Simulation summary

crystal & symmetry & method & average volume per atom [Å³ per atom] & lab value \\
\hline
Co$_{3}$Hf$_{3}$Ge$_{2}$Si & P$\bar{6}$ & DFT-PBEsol & 14.5 & - \\
Nb$_{2}$CN & R$\bar{3}$m & DFT-PBEsol & 10.8 & - \\
GaInS$_{3}$ & R3c & SevenNet-l3i5+D3(BJ) (machine-learned potential) & 20.3 & - \\
ordered Sn$_{0.5}$Si$_{0.5}$O$_{2}$ & P$\bar{4}$2$_{1}$m & DFT-r2SCAN & 9.8 & - \\
InBP$_{2}$ & P3m1 & DFT-PBEsol & 17.7 & - \\
Pd$_{2}$LaSb$_{2}$ & P4/nmm & PET-OMAD-S (machine-learned potential) & 22.3 & - \\
hcp copper & P6$_{3}$/mmc & DFT-PBE & 12.0 & Cu (Fm-3m): volume = 11.58 Å³/atom (diffraction) \\
PbSi$_{2}$CGe$_{2}$ & Cm & PET-OMat-S (machine-learned potential) & 20.6 & - \\
InGaN2 & Cm & DFT-PBE & 13.8 & - \\
NaCl-type mercury sulfide & - & DFT-PBEsol & 20.4 & HgS (F-43m): volume = 25.05 Å³/atom (diffraction) \\
cubic tungsten trioxide & - & DFT-PBEsol & 13.8 & WO3 (P21/c): volume = 13.24 Å³/atom (diffraction) \\
ZnMgSSe & R3m & PET-OMAD-S+D3(BJ) (machine-learned potential) & 21.7 & - \\
half-Heusler CdLiAs & F$\bar{4}$3m & DFT-PBE & 21.1 & - \\
CuAu-ordered GaAs$_{0.5}$P$_{0.5}$ & - & GFN1-xTB (tight binding) & 23.2 & - \\
In2CTe & Cm & MACE-MPA-0 (machine-learned potential) & 25.2 & - \\
WTaN$_{2}$ & P$\bar{6}$ & PET-OMat-S (machine-learned potential) & 11.2 & - \\
rock salt yttrium antimonide & - & DFT-PBEsol & 28.6 & volume = 29.28 Å³/atom (diffraction) \\
ordered AgBr$_{0.75}$Cl$_{0.25}$ & Pm$\bar{3}$m & PET-OMAD-S (machine-learned potential) & 22.2 & - \\
MgZnSi2N4 & Pc & DFT-PBEsol & 10.4 & - \\
VGeSi & F222 & DFT-PBE & 13.8 & - \\
Ni$_{3}$TiY$_{4}$O$_{12}$ & P$\bar{1}$ & DFT-PBE & 11.1 & - \\
tuite (Ca$_{3}$P$_{2}$O$_{8}$) & - & DFT-PBE & 11.9 & volume = 11.42 Å³/atom (diffraction) \\
Al$_{2}$InScO$_{6}$ & R3 & DFT-PBEsol & 10.0 & - \\
modified-fluorite ruthenium dioxide & - & DFT-PBEsol & 9.3 & RuO2 (P42/mnm): volume = 10.45 Å³/atom (diffraction) \\
ordered YAl$_{2.5}$In$_{0.5}$ & I4/mmm & PET-MAD-S 1.6 (machine-learned potential) & 20.0 & - \\
ordered Hf$_{0.5}$Ti$_{0.5}$Ge & Amm2 & PET-OMat-S (machine-learned potential) & 17.6 & - \\
SnNiCuAg & Pmn2$_{1}$ & SevenNet-l3i5 (machine-learned potential) & 15.6 & - \\
anatase iridium oxide & - & DFT-PBEsol & 12.1 & IrO2 (P42/mnm): volume = 10.68 Å³/atom (diffraction) \\
SrCaTiSnO6 & Pmmm & rigid-ion Morse (force field) & 12.5 & - \\
PtTiSiGe & Pmc2$_{1}$ & DFT-PBE & 16.3 & - \\
LiCsBrCl & P4/nmm & revPBE+D3(BJ) & 31.6 & - \\
lithium oxide & Fm$\bar{3}$m & MS2 & 8.2 & volume = 8.26 Å³/atom (diffraction) \\